Computed values

When Sr$_{3}$Ti$_{2}$SnO$_{9}$ in P4/mmm, no. 123 is calculated with r2SCAN, the formation energy is -3.2 eV per atom. When TlBiTe$_{2}$ (thallium bismuth telluride) in R-3m, no. 166 is calculated with TPSS (remark: doubtful: it includes the strain energy of another functional's geometry), the formation energy is -0.3 eV per atom. When KFeSe$_{2}$ in C2/c, no. 15 is calculated with MACE-MPA-0 (machine-learned potential) (remark: doubtful: it relaxed to a cell whose proportions differ from the given one's by over 8%), the formation energy is -0.7 eV per atom. When Re$_{2}$Se$_{3}$Te in P3m1, no. 156 is calculated with LDA (remark: doubtful: it includes the strain energy of another functional's geometry), the formation energy is 0.0 eV per atom. When MgZr$_{2}$As$_{3}$Cl in P4/mmm, no. 123 is calculated with PBEsol, the formation energy is -1.0 eV per atom. We ran SCAN on HfNbIr$_{2}$O$_{8}$ in C2/m, no. 12 (remark: doubtful: it includes the strain energy of another functional's geometry) and found that its formation energy is -2.1 eV per atom. When Zr$_{5}$CN$_{4}$ in C2/m, no. 12 is calculated with r2SCAN, the formation energy is -1.8 eV per atom. When LiBiCl4 in C2/m is calculated with optB88-vdW (remark: doubtful: it includes the strain energy of another functional's geometry), the formation energy is -1.5 eV per atom. When ZrSnSi$_{2}$O$_{8}$ in Immm, no. 71 is calculated with PBEsol, the formation energy is -2.6 eV per atom. We ran r2SCAN on SbGa$_{3}$N$_{2}$AsP in Cm, no. 8 and found that its formation energy is 0.0 eV per atom. We ran PBE on trirutile-type magnesium tantalate (remark: doubtful: it includes the strain energy of another functional's geometry) and found that its formation energy is -2.9 eV per atom. We ran LDA on FeRu$_{3}$Zn$_{2}$Pb$_{2}$ in I4mm, no. 107 (remark: doubtful: it includes the strain energy of another functional's geometry) and found that its formation energy is 0.4 eV per atom. When LuGaO3 in C2/m is calculated with PBE, the formation energy is -2.7 eV per atom. We ran r2SCAN on CaF$_{2}$ (calcium fluoride) in P4$_{2}$/mnm, no. 136 (remark: doubtful: it includes the strain energy of another functional's geometry) and found that its formation energy is -4.2 eV per atom. As measured, CaF2 (fluorspar, Fm-3m) has a formation enthalpy of -1214 kJ/mol. We ran PET-OMat-S (machine-learned potential) on W3MoS4Te4 in Pm (remark: doubtful: it includes the strain energy of another functional's geometry) and found that its formation energy is -0.3 eV per atom. We ran r2SCAN on ScAlCO in R-3m and found that its formation energy is -2.0 eV per atom. We ran PBE on VZrC2 in P4/nmm (remark: doubtful: it includes the strain energy of another functional's geometry) and found that its formation energy is -0.5 eV per atom. We ran MACE-MPA-0 (machine-learned potential) on IrCo$_{3}$ in P-6m2, no. 187 and found that its formation energy is 0.1 eV per atom. We ran PBE on BaCaF$_{4}$ in R-3m, no. 166 and found that its formation energy is -3.8 eV per atom. When CdMnTe$_{2}$ in Cm, no. 8 is calculated with r2SCAN (remark: doubtful: it includes the strain energy of another functional's geometry), the formation energy is -0.6 eV per atom. We ran SevenNet-0 (machine-learned potential) on Al$_{3}$BN$_{2}$As$_{2}$ in Pmm2, no. 25 (remark: doubtful: it relaxed to a cell whose proportions differ from the given one's by over 8%) and found that its formation energy is -0.4 eV per atom. When L12 PdCu$_{3}$ is calculated with LDA, the formation energy is -0.1 eV per atom. When ZrTiO$_{4}$ (zirconium titanate) in P-4m2, no. 115 is calculated with r2SCAN (remark: doubtful: it includes the strain energy of another functional's geometry), the formation energy is -3.4 eV per atom. When ZrTiO4 (alloy, Pbcn) is measured, the formation enthalpy is -2024 kJ/mol (298.15 K, oxide-melt solution calorimetry). When HfNiGe$_{2}$ in Pmn2$_{1}$, no. 31 is calculated with PBE (remark: doubtful: it includes the strain energy of another functional's geometry), the formation energy is -0.3 eV per atom.